Formula; Symmetry; System; experiment; Method; Cell volume per atom [A^3/atom]
SnV3; Cmcm, orthorhombic; without spin polarization; SnV3 (Pm-3n): volume = 15.39 Å³/atom (diffraction); DFT-r2SCAN; 15.2